First-principles data

Compound & Symmetry & System & Theory & Remark & net magnetization [μ_B/atom] & expt. \\
\hline
Cu$_{7}$Fe & I4/mmm & - & BEEF-vdW & - & 0.00 & - \\
HoSH & P$\bar{6}$m2 & cell parameters taken from HoSeH & r2SCAN & - & 1.32 & - \\
Hf2VS6 & R-3 & -3% biaxial strain in the (0001) plane & rev-vdW-DF2 & - & 0.11 & - \\
VS & F$\bar{4}$3m & - & PBEsol & - & 1.10 & - \\
CrZn & P4/nmm & spins up-up-down-down & LDA & - & 0.00 & - \\
Rb$_{2}$VBr$_{2}$I$_{4}$ & I4/mmm & - & PBEsol+SOC & - & 0.12 & - \\
NbRuCo$_{4}$ & F$\bar{4}$3m & -0.75% (111) biaxial strain & PBEsol & - & 0.94 & - \\
MgWCo$_{4}$Ga$_{2}$ & P4/mmm & - & LAK & - & 0.37 & - \\
NbMoTi2O8 & C222 & -3% biaxial strain in the (001) plane & r2SCAN & - & 0.25 & - \\
CdMn$_{3}$Se$_{2}$Te$_{2}$ & R3m & pressurized to 1.5 GPa & HISS & not the ground state & 1.88 & - \\
FeMo & Pm$\bar{3}$m & - & PBEsol & - & 0.91 & - \\
Mn$_{3}$Pt & Pm$\bar{3}$n & - & HSE06 & not the ground state & 3.33 & - \\
ilmenite NiTiO$_{3}$ & R$\bar{3}$ & pressurized to 12 GPa & r2SCANh & - & 0.40 & NiTiO3 (R-3) at ambient pressure: saturation moment per atom = 0.446 μB (in a saturating field, 1.5 K, pulsed-field magnetisation) \\
UGeS & P4/nmm & - & r2SCAN & - & 0.82 & - \\
CrRh$_{3}$ & Pm$\bar{3}$m & ferromagnetic alignment & PBEsol+SOC & - & 0.28 & - \\
Ta$_{3}$Co$_{7}$FeAl & P3m1 & - & HSE06 & - & 1.37 & - \\